[r²SCAN] Pt2CdZnMg2O8 (space group Imm2, no. 44), uniaxial strain ε = -1% along [010]: calculated smallest direct gap = 1.374 eV
[r²SCAN] Ga2In3As5 (space group Imm2, no. 44), in the In3Ga2P5 lattice: calculated smallest direct gap = 0.907 eV
[PBEsol+SOC] löllingite (iron diarsenide): calculated smallest direct gap = 0.423 eV
[HSE06] scheelite-type lutetium orthovanadate: calculated smallest direct gap = 4.176 eV [observed: LuVO4 (I41/amd): band gap 3.79 eV (normal-incidence reflectance maximum)]
[HSE06] Mg6SO3Se2 (space group P1, no. 1), (100) biaxial strain, ε∥ = +3%, ε⊥ = 0: calculated smallest direct gap = 2.584 eV
[PBEsol] sodium metaborate (space group Cmc2_1, no. 36), uniaxial [010] strain of +3%, laterally clamped: calculated smallest direct gap = 4.216 eV
[HSE06] SnAgCsCl6 (space group P312, no. 149), [11-20]–[1-100] shear strain: +6.75%: calculated smallest direct gap = 3.301 eV
[r²SCANh] defect chalcopyrite zinc gallium selenide: calculated smallest direct gap = 2.581 eV [observed: band gap 2.2 eV (defect chalcopyrite, 298 K, approximate)]
[DD-r²SCANH] ZnMgO2 (space group P4/mmm, no. 123): calculated smallest direct gap = 5.773 eV [observed: ZnMgO2 (alloy, P63mc): band gap 4.5 eV (film)]
[optPBE-vdW] AlGeO3 (space group P-31m, no. 162), under 5 GPa pressure: calculated smallest direct gap = 3.490 eV
[rev-vdW-DF2] InTlSeCl6 (space group I-4, no. 82), uniaxial strain ε = -1.6% along [001]: calculated smallest direct gap = 2.405 eV
[optB88-vdW] Al5N2P2As (space group Imm2, no. 44): calculated smallest direct gap = 1.694 eV
[HSE06] Zn3BeS2Se2 (space group R3m, no. 160): calculated smallest direct gap = 2.987 eV
[MS1] SnCa2S3 (space group P-3m1, no. 164): calculated smallest direct gap = 2.014 eV
[LDA] ZnCd2C3N6 (space group C2/m), +1% biaxial strain in the (010) plane: calculated smallest direct gap = 2.266 eV
[evGW0@PBEsol] B4 magnesium selenide, (0001) biaxial strain, ε = +2%: calculated smallest direct gap = 4.106 eV [observed: unstrained MgSe (zincblende, F-43m): band gap 4.0 eV]
[HSE06] TiLi2Se3 (space group Imm2, no. 44): calculated smallest direct gap = 2.714 eV
[HSE06] LiSn2I5 (space group C2), +1% uniaxial strain along [100]: calculated smallest direct gap = 1.930 eV
[HSE06] BaSrAuAs (space group F-43m), on the lattice of BaSrAuSb: calculated smallest direct gap = 1.342 eV
[HSEsol] Cs3Br2I (space group P-3m1, no. 164): calculated smallest direct gap = 4.739 eV
[CAM-B3LYP] BiSrKBr6 (space group P312, no. 149): calculated smallest direct gap = 7.116 eV, Voigt–Reuss–Hill shear modulus = 4.65 GPa, E_Hill = 12.20 GPa, stiffness matrix element C11 = 23.10 GPa, stiffness matrix element C12 = 12.53 GPa, stiffness matrix element C13 = 7.00 GPa
[mBJ] B3PAsSb (space group Cm, no. 8): calculated smallest direct gap = 1.465 eV
[evGW0@PBEsol] dinitrogen monoxide (space group Pnma, no. 62), under 2 GPa pressure: calculated smallest direct gap = 10.72 eV
[LDA] Cu2YLaO4 (space group P-3m1, no. 164): calculated smallest direct gap = 2.528 eV